Calculations on VMoN2 [No. 25] with GGA-PBEsol (remark: without LO-TO splitting) yield a highest phonon wavenumber at q = 0 (without LO–TO splitting) of 643 1/cm.
With r²SCAN, we obtain for Ti4AlSiC2 [Pm] (remark: doubtful: it includes the strain energy of another functional's geometry) a formation energy from the elements of -0.69 eV per atom.
With MACE-MPA-0 (machine-learned potential), we obtain for Sn2RbKO3 [No. 166] a V/N of 24.5 Å^3/atom.
With GGA-PBE, we obtain for Sn2LaCaO6 [No. 155] a density ρ of 5.956 g/cm^3, an average distance from each atom to its closest neighbor of 2.195 Å, an a-axis lattice constant of 5.889 Å, a c-axis lattice parameter of 14.27 Å and a mean bond length between the Ca site and its 3 nearest neighbours of 2.338 Å.
With CHGNet 0.3.0 (machine-learned potential), we obtain for Co2Mn3O5 [No. 166] a V/N of 10.7 Å^3/atom.
Calculations on SnNiCuAg [No. 216] ((001) in-plane biaxial strain of +1.5%) with PET-MAD-S 1.6 (machine-learned potential) yield a V/N of 15.0 Å^3/atom.
Calculations on BaMnPBi [No. 139] (uniaxially strained by -3% along [001]) with GGA-PBE (remark: not the ground state) yield an electronic density of states near the Fermi level (within about 0.2 eV) of 0.688 states/eV per atom, a spin polarization near EF of -17.66 %, a largest local magnetic moment (spin contribution) of 3.390 μB, an energy relative to the unstrained structure of 4.993 meV per atom and a uniaxial stress (+ tensile, − compressive) of -1.751 GPa.
Calculations on Ga2Te3 [No. 9] with GGA-PBE yield a theoretical electronic band gap of 0.60 eV. As measured, Ga2Te3 (sphalerite, F-43m) has a band gap of 1.35 eV (298 K).
Calculations on Ni4TiPbO8 [F-43m] with GGA-PBEsol (remark: not the ground state) yield a lowest ω_opt(Γ) (< 0 if imaginary) of 106.4 1/cm.
Calculations on FeB [No. 62] (spin-unpolarized) with PW91 (remark: doubtful: it includes the strain energy of another functional's geometry) yield an energy relative to the ferromagnetically initialized state of 120.2 meV per Fe atom.
Calculations on Al3PAs2 [No. 119] (uniaxially strained by -2.25% along [100]) with GGA-PBE yield a low-frequency dielectric constant of 11.1.
Calculations on NiSbTe4 [P2/m] (+0.8% biaxial strain in the (010) plane) with LDA yield a theoretical electronic band gap of 0.00 eV.
With LDA, we obtain for a free-standing 2D crystal of ordered Sn0.5Ge0.5S2 an ionization potential (IP) of 6.97 eV.
With r²SCAN, we obtain for In2CH2 [No. 119] a conduction-band effective mass of 0.25 m_0.
With r²SCAN, we obtain for Ta3Al [Pm-3n] a V/N of 17.4 Å^3/atom.
With LAK, we obtain for SnNi4Hf [No. 216] a theoretical electronic band gap of 0.00 eV.
With GGA-PBE, we obtain for ordered Mg0.5Zn0.5Se [No. 156] (remark: without LO-TO splitting) a highest phonon wavenumber at q = 0 (without LO–TO splitting) of 281 1/cm.
Calculations on Sn2La3Ca3 [No. 47] with rSCAN yield an electronic density of states near the Fermi level (within about 0.2 eV) of 0.898 states/eV per atom.
With GGA-PBE, we obtain for Pb3Si5C4Ge4 [No. 6] an electronic density of states near the Fermi level (within about 0.4 eV) of 0.315 states/eV per atom.
With LDA, we obtain for GeS [No. 160] ((0001) in-plane biaxial strain of -0.75%) an energy relative to the unstrained structure of 0.873 meV per atom and an average in-plane stress (tensile positive) of -0.933 GPa.
With GGA-PBEsol, we obtain for ordered NiGe0.25Si0.75 [No. 38] ((001) in-plane biaxial strain of +0.75%) an electronic density of states near the Fermi level (within about 0.2 eV) of 0.295 states/eV per atom, an energy relative to the unstrained structure of 1.217 meV per atom and an average in-plane stress (tensile positive) of 2.179 GPa.
With PBE+D3, we obtain for Al3Sb2P [No. 36] a theoretical electronic band gap of 1.32 eV.
Calculations on calcite-type ScBO3 [No. 167] with GGA-PBE yield a V/N of 10.2 Å^3/atom. Experimentally, it has a volume of 9.93 Å³/atom (diffraction).
With RPBE+D4, we obtain for zinc-blende AlSb (remark: without LO-TO splitting) a highest phonon wavenumber at q = 0 (without LO–TO splitting) of 324 1/cm. Experiment gives it a highest zone-centre phonon of 319 cm⁻¹ (infrared reststrahlen reflectivity).
With GGA-PBEsol, we obtain for Bi6GaIn5 [No. 115] ((100) in-plane biaxial strain of +0.75%) a c-axis lattice parameter of 14.57 Å, a density ρ of 9.145 g/cm^3, an average distance from each atom to its closest neighbor of 3.075 Å, a shortest Ga–neighbor distance in the first coordination shell of 3.027 Å, a maximum first-shell bond length around gallium of 3.047 Å and a (100) out-of-plane strain of -0.697 %.
Calculations on Zn2STe [P3m1] with HSE06@PBE yield a theoretical minimum vertical band gap of 1.205 eV.
With GGA-PBE, we obtain for NbTaLi2O6 [No. 146] (at p = 7.5 GPa) an a-axis lattice constant of 5.160 Å, a c-axis lattice parameter of 13.81 Å, a density ρ of 6.002 g/cm^3, an average distance from each atom to its closest neighbor of 1.931 Å, a shortest Nb–neighbor distance in the first coordination shell of 1.891 Å and a maximum first-shell bond length around niobium of 2.117 Å.
Calculations on PbSiBi2 [No. 156] with GGA-PBE yield a formation energy from the elements of 0.31 eV per atom.
Calculations on ordered Si2.5Ge0.5C2 [No. 44] with r²SCAN yield a V/N of 11.9 Å^3/atom.
With GGA-PBEsol, we obtain for Ti2CrN3 [C2/m] (remark: without LO-TO splitting) a highest phonon wavenumber at q = 0 (without LO–TO splitting) of 632 1/cm.
With PET-MAD-S 1.6 (machine-learned potential), we obtain for a sheet of HfSSe (-0.5% biaxial strain in its plane) a lowest ω_opt(Γ) (< 0 if imaginary) of 116.6 1/cm.
Calculations on Sn2HfGeO8 [No. 47] ((100) in-plane biaxial strain of -0.8%) with GGA-PBEsol yield a maximum first-shell bond length around germanium of 1.985 Å and a (100) out-of-plane strain of 0.561 %.